Calculated properties

Within PBE, Na2Ba2Te3 (space group No. 166) is found to have a formation energy of -1.44 eV/atom. PtSi2 (space group No. 205) was studied in PBE, where its formation energy equals -0.29 eV/atom. As measured, Al2O3 (R-3c) has a formation enthalpy of -1675.7 kJ/mol (corundum, single crystal, 298.15 K, combustion calorimetry). α-Al2O3 was studied in r²SCAN0, where its formation energy equals -3.39 eV/atom. Within PBE, YMn4Fe4Ga4 (space group No. 139) is found to have a formation energy of -0.12 eV/atom. Within r²SCAN, W2CoP2 (space group No. 115) is found to have a formation energy of -0.33 eV/atom. Within HSEsol, Rb2PdCl4 (space group No. 123) is found to have a formation energy of -1.57 eV/atom. Within r²SCAN, CaTiMoO5 (space group No. 31) is found to have a formation energy of -2.76 eV/atom. CuAl2PN4 (space group No. 82) was studied in HSEsol, where its formation energy equals -0.98 eV/atom. Within r²SCAN, Na6(C2)(CN2)2 (space group No. 69) is found to have a formation energy of -0.37 eV/atom. Within PBE, Cs3LiBSe4 (space group No. 2) is found to have a formation energy of -0.94 eV/atom. Mg2SnS4 (space group No. 82) was studied in r²SCAN+rVV10, where its formation energy equals -1.11 eV/atom. Within PBE, LaRh3B2 (space group No. 191) is found to have a formation energy of -0.66 eV/atom. CaYON (space group No. 14) was studied in PBE, where its formation energy equals -2.25 eV/atom. Ti5ON4 (space group I4/m) was studied in PBE, where its formation energy equals -1.87 eV/atom. Within r²SCAN+rVV10, SnBiAsTe (space group No. 156) is found to have a formation energy of -0.11 eV/atom. Within r²SCAN, MoFeAl4 (space group F222) is found to have a formation energy of -0.20 eV/atom. CdGeO3 (space group No. 167) was studied in r²SCAN, where its formation energy equals -1.55 eV/atom. Within r²SCAN+rVV10, Sb2SeS2 (space group No. 4) is found to have a formation energy of -0.27 eV/atom. TlBiSe2 (space group No. 164) was studied in r²SCAN+rVV10, where its formation energy equals -0.44 eV/atom. TlCrMo2O8 (space group No. 62) was studied in r²SCAN+U, where its formation energy equals -1.95 eV/atom. Within r²SCAN, Cu3MoO6 (space group No. 2) is found to have a formation energy of -1.24 eV/atom. beta-tin Ge (space group No. 141) was studied in r²SCANh, where its formation energy equals 0.40 eV/atom. Experimentally, NdFeO3 (Pnma) has a formation enthalpy of -1362 kJ/mol (298.15 K). Within r²SCAN, NdFeO3 (space group No. 167) is found to have a formation energy of -2.72 eV/atom. As measured, CoCl2 (R-3m) has a formation enthalpy of -75.8 kcal/mol (298 K). CoCl2 (space group Fd-3m) was studied in r²SCAN+rVV10, where its formation energy equals -1.06 eV/atom.